First-principles data

orthorhombic ScGe$_{2}$ (scandium digermanide) (Cmcm) by r²SCAN => volume 18 Å^3/atom
rhombohedral Al$_{9}$Rh$_{8}$Ti$_{13}$ (R3m) by r²SCAN => volume 15 Å^3/atom
tetragonal Br$_{4}$Cu$_{3}$Li (I$\bar{4}$2m) by r²SCAN => volume 23 Å^3/atom
monoclinic Fe$_{2}$I$_{8}$LiTl (C2/m) by r2SCAN+U+rVV10 => volume 39 Å^3/atom
orthorhombic CH$_{5}$MnO$_{4}$P (Pnma) by r2SCAN+rVV10 => volume 10 Å^3/atom
LaBiScO2 (Cmcm) by r²SCAN => volume 21 Å^3/atom
monoclinic O$_{8}$Se$_{2}$Sm$_{3}$Ti$_{3}$ (P2$_{1}$/m) by r2SCAN+U => volume 15 Å^3/atom
tetragonal CrF$_{4}$ (chromium(IV) fluoride) (I4$_{1}$md) by r2SCAN+U => volume 12 Å^3/atom; vs experiment: CrF4 (C2/c): volume 12.42 Å³/atom (diffraction)